Calculated properties

Within r2SCAN+U, CaFeRuO4 [P21/m] is found to have a volume of 10.8 Å³/atom.
Sr3Tm2Si5 [P21/m] was studied in r²SCAN, where its volume equals 24.4 Å³/atom.
Within r2SCAN+rVV10, Bi2Sn2O5 [P21] is found to have a volume of 17.1 Å³/atom.
Within r²SCAN, ScNi4Si3 [Cm] is found to have a volume of 12.5 Å³/atom.
Within r²SCAN, TiRu2 [P-3m1] is found to have a volume of 14.3 Å³/atom.
InBrF2 [Cmcm] was studied in r2SCAN+rVV10, where its volume equals 21.9 Å³/atom.
Within r²SCAN, Mn8Si [I4/mmm] is found to have a volume of 13.3 Å³/atom.
AlBO3 [Pna21] was studied in r²SCAN, where its volume equals 8.2 Å³/atom. In the lab, AlBO3 (R-3c) shows a volume of 7.91 Å³/atom (diffraction).